Computed values

With r2SCAN+U+rVV10, we obtain for Tl7V2O2Cl9 [Pmmm] (remark: the magnetic order is undecided) a maximum atomic magnetic moment μ<sub>max</sub> of 1.53 Bohr magnetons, a saturation magnetic polarisation J<sub>s</sub> of 0.10 T, an absolute spin polarisation at the Fermi level of 85 % and an energetic preference for ferromagnetism over the lowest-lying alternative ordering of 0.0 meV per magnetic atom.
Calculations on GdRh3PdPb [R3m] with DFT-r2SCAN yield a calculated band gap of 0.00 eV.
With r2SCANh, we obtain for tetragonal Cu<sub>2</sub>BeSiTe<sub>4</sub> [I-42m] a volume of 25.0 Å3/atom.
Calculations on FeSn3O3N [Imm2] with r2SCAN+rVV10 yield a ΔE<sub>f</sub> of -1.01 eV atom⁻¹.
Calculations on RbSrPd4Tl2 [C2/c] with DFT-r2SCAN yield a ΔE<sub>f</sub> of -0.34 eV atom⁻¹.
With DFT-r2SCAN, we obtain for tetragonal YCrFeGe<sub>2</sub> [I-4m2] a total magnetic moment per atom of 0.00 μB per atom.
Calculations on hexagonal Li<sub>15</sub>Sn<sub>2</sub>Si [P6/mmm] with DFT-r2SCAN yield a total magnetic moment per atom of 0.14 μB per atom.
Calculations on hexagonal HfCo<sub>3</sub>B<sub>2</sub> [P6/mmm] with DFT-PBE yield a volume of 10.2 Å3/atom. Experiment gives it a volume of 10.27 Å³/atom (diffraction).
Calculations on spinel ZnCo<sub>2</sub>O<sub>4</sub> with r2SCAN+U yield a ΔE<sub>f</sub> of -1.44 eV atom⁻¹.
With DFT-r2SCAN, we obtain for monoclinic CsCu<sub>2</sub>VSe<sub>4</sub> [P2<sub>1</sub>] a density of 4.88 g cm⁻³, an energy above the lowest-energy combination of other phases of 43 meV atom⁻¹ and a cohesive energy of 3.73 eV atom⁻¹.
With r2SCAN+U, we obtain for orthorhombic LiFeCl<sub>4</sub> [Fdd2] a density of 2.75 g cm⁻³ and an energy above the lowest-energy combination of other phases of 48 meV atom⁻¹.
With DFT-r2SCAN, we obtain for orthorhombic CoRuP [Pnma] a volume of 11.6 Å3/atom.
With DFT-PBE, we obtain for tetragonal TaMnCo<sub>2</sub>As<sub>2</sub> [I-42d] a density of 9.22 g cm⁻³, a cohesive energy of 4.98 eV atom⁻¹ and a density of states at the Fermi energy of 0.38 per eV per atom.
Calculations on cubic ScCo<sub>2</sub>Zn [Fm-3m] with DFT-r2SCAN yield a volume of 13.4 Å3/atom.
Calculations on hexagonal TiReSi [P-62m] with DFT-PBE yield a volume of 14.5 Å3/atom.
Calculations on ThIrSb [F-43m] with DFT-r2SCAN yield a volume of 25.5 Å3/atom.
With DFT-HSE06, we obtain for PdAu2Cl4 [P-1] a calculated direct gap E<sub>g</sub>^dir of 2.46 eV.
With DFT-HSE06, we obtain for monoclinic NaMoSi<sub>2</sub>O<sub>6</sub> [C2/c] a total magnetic moment per atom of 0.00 μB per atom.
With DFT-r2SCAN, we obtain for hexagonal MgCrN<sub>2</sub> [P6<sub>3</sub>/mmc] (spin-restricted) a calculated direct gap E<sub>g</sub>^dir of 1.17 eV.
With DFT-r2SCAN, we obtain for tetragonal Na<sub>5</sub>Co<sub>2</sub>S<sub>4</sub>Br [I4mm] a ΔE<sub>f</sub> of -1.12 eV atom⁻¹.
Calculations on NaSnC3 [P-3m1] with r2SCAN+rVV10 yield a total magnetic moment per atom of 0.00 μB per atom.
Calculations on UCoSi [Pnma] (no spin) with DFT-r2SCAN yield a volume of 15.0 Å3/atom.
Calculations on Ti2SiO5 [I41/amd] (gap: HSE06, wavelength: 589, thickness: 500) with r2SCAN+U with independent particles and HSE06's gap yield an ε<sub>∞</sub> (IPA) of 3.87.
Calculations on orthorhombic La<sub>2</sub>Ni<sub>2</sub>In [Pbam] with DFT-r2SCAN yield a volume of 22.9 Å3/atom.
With DFT-PBE, we obtain for cubic LaAu<sub>2</sub> [Fd-3m] a total magnetic moment per atom of 0.00 μB per atom.
Calculations on trigonal Lu<sub>2</sub>TeO<sub>6</sub> [P-31c] with DFT-r2SCAN yield a volume of 13.0 Å3/atom.
With DFT-PBE, we obtain for cubic Eu<sub>2</sub>CoGa<sub>6</sub> [Fm-3m] a maximum atomic magnetic moment μ<sub>max</sub> of 6.64 Bohr magnetons, a saturation magnetic polarisation J<sub>s</sub> of 0.00 T, an absolute spin polarisation at the Fermi level of 0.0 % and an energetic preference for ferromagnetism over the lowest-lying alternative ordering of -16 meV per magnetic atom.
Calculations on rhombohedral Mn<sub>2</sub>Be<sub>17</sub> [R-3m] (double counting: fixed, kelvin: 600) with PBEsol+DMFT at 600 K with a fixed double counting, paramagnetic yield a DMFT gap in the paramagnetic phase of 0.0 eV, a DMFT mass renormalization of 2.9, a DMFT Sommerfeld coefficient C<sub>el</sub>/T per formula unit of 87.0 mJ/(mol K²), a maximum persistent local moment μ<sub>loc</sub> (one Cartesian component, paramagnetic DMFT) of 1.6 Bohr magnetons and a maximum root-mean-square z component of the instantaneous local moment in DMFT of 2.40 Bohr magnetons.
With r2SCAN+rVV10, we obtain for monoclinic CsSbS<sub>2</sub> [P2<sub>1</sub>/c] a density of 4.12 g cm⁻³, an energy above the lowest-energy combination of other phases of -24 meV atom⁻¹ and a cohesive energy of 3.32 eV atom⁻¹.
Calculations on triclinic CuNbBr<sub>6</sub> [P1] with r2SCAN+D4 yield a volume of 29.2 Å3/atom.
With r2SCAN+rVV10, we obtain for tetragonal MgNiGe [P4/nmm] a density of 5.59 g cm⁻³, an energy above the lowest-energy combination of other phases of 30 meV atom⁻¹, a cohesive energy of 3.93 eV atom⁻¹ and a density of states at the Fermi energy of 0.56 per eV per atom.
Calculations on PbMn2ThO6 [Pmc21] with r2SCAN+rVV10 yield a volume of 12.0 Å3/atom.